DFT results

Task: estimate the DFT-PBEsol result for ZnCaTeO5 (space group No. 15).
Answer: cell volume per atom 13.0 A^3/atom

Q: What does Stillinger-Weber (force field) give for Zn3Cd3S2Se4 (space group No. 6)?
A: The cell volume per atom is 24.1 A^3/atom.

Q: What does r²SCAN+D3(BJ)-ATM give for ordered TiIn0.8Ga0.2 (space group No. 123)?
A: The cell volume per atom is 18.0 A^3/atom.

Task: estimate the DFT-PBEsol result for alpha-iron.
Answer: cell volume per atom 10.8 A^3/atom
Measurements on it find a volume of 11.70 Å³/atom (8 K, diffraction).

Task: estimate the PET-OMat-S (machine-learned potential) result for WSb2S (space group No. 12).
Answer: cell volume per atom 25.1 A^3/atom

Task: estimate the DFT-PBEsol result for Y3As2PO12 (space group No. 21).
Answer: cell volume per atom 22.0 A^3/atom

Task: estimate the r²SCAN+D3(BJ) result for InSbTe3 (space group Cm).
Answer: cell volume per atom 32.3 A^3/atom

Task: estimate the DFT-PBEsol result for Fe3Pt6MnNi2 (space group C2/m) (remark: not the ground state).
Answer: cell volume per atom 13.4 A^3/atom

Task: estimate the DFT-PBEsol result for NbRb2Br2I4 (space group No. 12).
Answer: cell volume per atom 36.8 A^3/atom

Q: What does DFT-HSE06 give for KGeF2Cl (space group No. 11)?
A: The cell volume per atom is 23.8 A^3/atom.

Task: estimate the DFT-r2SCAN result for Rh8Ta (space group No. 139).
Answer: cell volume per atom 14.2 A^3/atom

Task: estimate the DFT-r2SCAN result for Ni9PtMn2 (space group No. 65).
Answer: cell volume per atom 11.5 A^3/atom

Task: estimate the HSE06+D3 result for Mg2SeI2 (space group No. 164).
Answer: cell volume per atom 28.5 A^3/atom

Task: estimate the PET-OMat-S (machine-learned potential) result for Sr2MgCd3Sb2Bi2 (space group Cm).
Answer: cell volume per atom 32.3 A^3/atom

Task: estimate the DFT-r2SCAN result for TiNi4Si3 (space group No. 35).
Answer: cell volume per atom 11.7 A^3/atom

Q: What does DFT-r2SCAN give for AlMn2Ta (space group No. 225) (remark: doubtful)?
A: The cell volume per atom is 14.4 A^3/atom.

Q: What does DFT-r2SCAN give for ordered Si0.625Ge0.375O2 (space group No. 1)?
A: The cell volume per atom is 12.1 A^3/atom.

Q: What does DFT-r2SCAN give for MoNi2Si3 (space group Pmc21)?
A: The cell volume per atom is 12.8 A^3/atom.

Q: What does DFT-PBEsol give for La2Ru3Ni (space group R-3m)?
A: The cell volume per atom is 17.6 A^3/atom.

Q: What does DFT-r2SCAN give for NiLaGe (space group No. 194)?
A: The cell volume per atom is 21.3 A^3/atom.

Task: estimate the DFT-r2SCAN result for PtNi5Co4 (space group No. 38).
Answer: cell volume per atom 11.2 A^3/atom

Q: What does PET-MAD-S 1.6 (machine-learned potential) give for La3RhSe2 (space group I4/mmm)?
A: The cell volume per atom is 27.7 A^3/atom.

Q: What does PET-OMat-S (machine-learned potential) give for Hg3ZnCd2S5Te (space group No. 1)?
A: The cell volume per atom is 26.9 A^3/atom.

Q: What does DFT-PBEsol give for MgZn2Se2Te (space group Imm2)?
A: The cell volume per atom is 25.5 A^3/atom.